Computed values

GW (G₀W₀@PBE) gives 3C-SiC (F-43m) (+3% uniaxial strain along [110], other dimensions held) a computed smallest valence-to-conduction band gap at the same k-point of 5.262 eV. Experimentally, unstrained SiC (cubic, F-43m) has a smallest direct gap of 6.0 eV (300 K). GGA-PBEsol predicts that tetragonal barium metatitanate (P4mm) (in the PbTiO3 lattice) (remark: without LO-TO splitting) has a top zone-centre optical mode of 564 cm-1. In the lab, unstrained BaTiO3 (P4mm) shows a highest zone-centre phonon of 515 cm⁻¹ (single crystal, Raman). MACE-MPA-0 (machine-learned potential) gives AlAsIn4P4 (Imm2) a volume per atom of 26 Å³/atom. GGA-PBEsol gives LuTaO4 (Pmn21) (on the lattice of ScTaO4) an average nearest-neighbour interatomic distance of 1.921 Å and a mean distance d_avg of the 5 nearest atoms from the Lu site of 2.129 Å. GGA-PBE predicts that Bi2O3 (P-3m1) has a computed VBM–CBM gap of 1.1 eV. Experiment gives Bi2O3 (phase not stated) a band gap of 2.8 eV (n-type). PET-OMAD-S (machine-learned potential) predicts that Al7In2Ni6 (R3) (+1.2% uniaxial strain parallel to [1-100]) has a volume per atom of 14 Å³/atom. DFT-LDA gives Co2GeSiTi2 (Pmn21) (remark: doubtful: it includes the strain energy of another functional's geometry) an enthalpy of formation of -0.8 eV/atom. DFT-LDA predicts that Cl2IK3 (P-6m2) has a compression modulus of 20 GPa.